How well do first-principles methods describe NaAu(SO4)2 (P21/c)?

### Volume
| source | value | notes |
|---|---|---|
| r2SCAN | 13.69 Å³/atom | calculated |
| measured | 13.67 Å³/atom | diffraction |